Task: estimate the PBEsol result for ordered InP0.5As0.5 in Pm.
Answer: smallest first-neighbour distance of indium 2.549 angstrom and distance from indium to the furthest atom in its first coordination sphere 2.636 angstrom

Task: estimate the HSE06@PBE result for CaZn2As2 in P-3m1.
Answer: computed band gap 1.04 eV

Task: estimate the PET-OMat-S (machine-learned potential) result for vanadium nitride in P6_3/mmc (started as P63/mmc).
Answer: volume per atom 8.6 A^3/atom
In the lab, VN (Fm-3m) shows a volume of 8.77 Å³/atom (diffraction).

Q: What does HSE06@PBE give for AlBNP in P-6m2 (-2% biaxial strain in the (0001) plane)?
A: The computed band gap is 0.39 eV.

Task: estimate the LAK result for In3GaP3As in R3m.
Answer: computed band gap 0.90 eV

Q: What does rigid-ion Morse (force field) give for SrSnO3 in Imma (-0.75% biaxial strain in the (001) plane)?
A: The volume per atom is 13.2 A^3/atom.
Experimentally, unstrained SrSnO3 (Pnma) has a volume of 13.13 Å³/atom (diffraction).

Q: What does PBE give for cubic elpasolite Rb2KVF6 (-1.2% uniaxial strain along [111])?
A: The volume per atom is 17.8 A^3/atom.
In experiments on unstrained Rb2KVF6 (Fm-3m), the volume is 17.36 Å³/atom (diffraction).

Q: What does PBE give for In2GaSb3 in Cc?
A: The lowest ω_opt(Γ) (< 0 if imaginary) is 32.57 1/cm.

Task: estimate the LDA result for 2H-tungsten diselenide in P6_3/mmc (+0.75% biaxial strain in the (0001) plane).
Answer: directional harmonic mean hole mass ⟨1/mh*⟩⁻¹ 0.777 m0
In the lab, WSe2 (1H monolayer, P63/mmc) shows a hole mass of 0.4 m_e (monolayer, doped, scanning SET compressibility).

Task: estimate the HSE06 result for Al6S7 in P2_1/m (remark: doubtful: the step to a band edge, which was taken from another method's bands, may not hold here).
Answer: computed band gap 0.49 eV

Q: What does r²SCAN give for Na2TaNbO6 in Pmm2 (at 3 GPa)?
A: The volume per atom is 12.2 A^3/atom.

Q: What does PET-OMAD-S (machine-learned potential) give for LiGeNbO5 in Pnma (-1.5% uniaxial strain along [100])?
A: The volume per atom is 12.2 A^3/atom.
In the lab, unstrained LiGeNbO5 (Pnma) shows a volume of 12.18 Å³/atom (diffraction).

Q: What does PBE give for Hg2Zn2SeTe3 in Pm?
A: The volume per atom is 31.3 A^3/atom.

Q: What does TPSS give for Si4CSn3 in Pm (+2.4% uniaxial strain along [100])?
A: The electronic density of states near the Fermi level (within about 0.2 eV) is 0.226 states/eV per atom.

Task: estimate the PBE+U result for Na2CrP2O8 in Pba2.
Answer: magnetic moment 0.15 μB per atom

Task: estimate the PBE result for Ga5AlP6 in Cm (+2.25% shear strain between [001] and [010]).
Answer: strain energy per atom 1.786 meV per atom and τ 1.219 GPa

Q: What does WC give for ordered Hf0.5Zr0.5O2 in P-4m2 (+0.8% uniaxial strain along [110]) (remark: doubtful)?
A: The directional harmonic mean hole mass ⟨1/mh*⟩⁻¹ is 1.539 m0.

Q: What does LDA give for Hf2Al3C4 in P63/mmc (+5.4% shear strain between [0001] and [1-100])?
A: The electronic density of states near the Fermi level (within about 0.4 eV) is 0.103 states/eV per atom.

Q: What does PBEsol give for Re2PtGa in Pmmm (on the lattice of Mn2PtGa)?
A: The mean distance to the closest neighbouring atom is 2.577 angstrom and the Re-site bond length averaged over the 12 nearest neighbours is 2.676 angstrom.

Task: estimate the GFN1-xTB (tight binding) result for β-Si3N4 in P63/m (+0.5% biaxial strain in the (0001) plane).
Answer: volume per atom 11.4 A^3/atom
In the lab, unstrained Si3N4 (P63/m) shows a volume of 10.40 Å³/atom (295 K, diffraction).

Q: What does PBEsol give for cassiterite (tin dioxide) (+3.6% biaxial strain in the (001) plane)?
A: The lattice parameter a is 4.944 angstrom, the unit-cell parameter c is 3.146 angstrom, the volumetric mass density is 6.508 g/cm^3, the mean distance to the closest neighbouring atom is 2.072 angstrom, the smallest first-neighbour distance of oxygen is 2.072 angstrom and the distance from oxygen to the furthest atom in its first coordination sphere is 2.148 angstrom.
Experimentally, unstrained SnO2 (cassiterite, P42/mnm) has a = 4.73, c = 3.18 Å. Experimentally, unstrained SnO2 (tetragonal, P42/mnm) has a density of 6950 kg/m³ (293 K).

Task: estimate the vdW-DF-C09 result for SnBi4Te7 in P-3m1 (+3.6% biaxial strain in the (0001) plane, other dimensions held).
Answer: computed direct band gap 0.265 eV

Task: estimate the r²SCAN result for SnPb2Si3Ge6 in P31m (-2.4% biaxial strain in the (0001) plane) (remark: without LO-TO splitting).
Answer: maximum zone-center phonon frequency (no LO-TO splitting) 368 1/cm

Q: What does r²SCAN give for half-Heusler TaFeSb?
A: The directional harmonic mean hole mass ⟨1/mh*⟩⁻¹ is 0.922 m0, the Voigt–Reuss–Hill shear modulus is 98.09 GPa, the E_VRH is 251.1 GPa, the C11 is 358.9 GPa and the C12 is 105.8 GPa.

Q: What does PBEsol give for Sc4AsN3 in Cm?
A: The volume per atom is 16.7 A^3/atom.

Task: estimate the PET-OMat-S (machine-learned potential) result for Ni2Pd2Si3Ge in Pm.
Answer: lowest ω_opt(Γ) (< 0 if imaginary) 97.66 1/cm

Q: What does r²SCAN+D3(BJ) give for MoReS2Se2 in P-6m2?
A: The lattice parameter a is 3.292 angstrom, the unit-cell parameter c is 12.43 angstrom, the volumetric mass density is 7.180 g/cm^3 and the mean distance to the closest neighbouring atom is 2.455 angstrom.

Task: estimate the SevenNet-l3i5 (machine-learned potential) result for CoPdGe in P-62m.
Answer: volume per atom 13.8 A^3/atom

Task: estimate the r²SCAN result for Mg4HfSiO8 in F-43m.
Answer: volume per atom 10.5 A^3/atom

Task: estimate the PBE+D3(BJ) result for Ga2SeS in P-6m2 (P-6m2 order with 0% unlike pairs).
Answer: volumetric mass density 4.507 g/cm^3, mean distance to the closest neighbouring atom 2.417 angstrom, lattice parameter a 3.694 angstrom and unit-cell parameter c 31.23 angstrom

Q: What does PBE+U give for double perovskite Sr2CoReO6?
A: The lattice parameter a is 5.631 angstrom and the unit-cell parameter c is 7.998 angstrom.
When Sr2CoReO6 (I4/m) is measured, a = 5.566, c = 7.951 Å (rock-salt-ordered double perovskite).

Task: estimate the PBE result for FeCoZnSi in F-43m (at 9 GPa).
Answer: lattice parameter a 5.683 angstrom, volumetric mass density 7.537 g/cm^3, mean distance to the closest neighbouring atom 2.461 angstrom, smallest first-neighbour distance of cobalt 2.461 angstrom, distance from cobalt to the furthest atom in its first coordination sphere 2.461 angstrom and ΔV/V -5.242 %